When ordered K₁.₂Li₀.₈BaMgH₆ [P1, no. 1] is calculated with DD-RSH-CAM with spin-orbit coupling, the computed energy band gap is 4.61 eV.
When Cu₂NiSn₃S₈ [R3̄m, no. 166] is calculated with HSE06 hybrid DFT, the computed energy band gap is 1.34 eV.
We ran r2SCAN+rVV10 on GeSe [Cmcm] and found that its mean atomic volume is 26.2 Å^3/atom. As measured, GeSe (Pnma) has a volume of 22.91 Å³/atom (diffraction).
When OsW₇Sb₁₆O₄₈ [P1, no. 1] is calculated with r2SCANh, the computed energy band gap is 1.66 eV.
We ran HSEsol on AgCd₁₁Zn₄Te₁₅F [Cm, no. 8] and found that its formation energy per atom is -0.57 eV atom⁻¹.
When CuV₂O₆ [Pbam, no. 55] is calculated with HSE06 hybrid DFT (remark: the magnetic order is undecided), the magnetic moment per atom is 0.11 μB per atom.
When Ba₅(BO₃)₃Br [P6₃, no. 173] is calculated with r2SCAN+rVV10, the mean atomic volume is 18.1 Å^3/atom.
When Ba₃Hg(PF₆)₈ [Amm2, no. 38] is calculated with r2SCAN meta-GGA, the magnetic moment per atom is 0.00 μB per atom.
We ran r2SCAN+U on CrBO₃ [R3̄c, no. 167] (remark: the magnetic order is undecided) and found that its magnetic moment per atom is 0.60 μB per atom.
We ran r2SCAN meta-GGA on ThCo₃ [R3̄m, no. 166] and found that its mean atomic volume is 17.0 Å^3/atom.
When Pd₃Pt₃BeTe₂(101̄0) surface [P6̄2m, no. 189] (slab: large) is calculated with the study of adsorption in BEEF-vdW (on RPBE's structures), the BEEF-vdW ensemble spread of the O* binding energy is 0.25 eV, the standard deviation σ_BEEF of the binding energy of adsorbed OH is 0.18 eV and the σ_BEEF-vdW(ΔE_ads(O) − ΔE_ads(OH)) is 0.13 eV.
We ran r2SCAN meta-GGA on Sc₂W₃O₁₂ [Ia3̄d, no. 230] and found that its mean atomic volume is 16.8 Å^3/atom. As measured, Sc2W3O12 (Pbcn) has a volume of 18.19 Å³/atom (100 K, diffraction).